Simulation summary

crystal, symmetry, case, experiment, method, volume [Å³ per atom]
Ba2HfO4, I4/mmm, no spin, -, r²SCAN, 17
In₃AsO₇, P2₁/m, -, -, r²SCAN, 11
BaPbSi₂O₆, P2₁, -, "BaPbSi2O6 (Cmcm): volume = 15.51 Å³/atom (296 K, diffraction)", r2SCAN+rVV10, 15
Mo2Be3B2, C2/m, -, -, r²SCAN, 9
Ba2(CN2)F2, P-3m1, -, -, HSE06, 20
GeSi₂O₆, C2, -, -, HSE06, 13
Sc₅O₆, C2/m, -, -, r2SCAN+rVV10, 11
Mg₃₂C₁₅Sb, Im-3m, -, -, HSE06, 14
Ni₃Al₁₅Ge₄, Im-3m, -, -, r²SCAN, 17
Ba₉Nb₁₀O₃₀, P-1, -, -, r²SCAN, 14
Ba₂CuScO₄, P4/mmm, -, -, r2SCAN+U, 17
Sc₂Pt₂Sn, P4/mbm, -, -, r²SCAN, 19
MgMo₂O₄, Fd-3m, -, -, r2SCAN+U+rVV10, 12
Zn2SiO5, Imm2, -, -, r2SCAN+rVV10, 13
Y₇SbS₅, Cmcm, -, -, r2SCAN+rVV10, 23
Sr₂ZnP₂, Cmc2₁, -, -, HSEsol, 25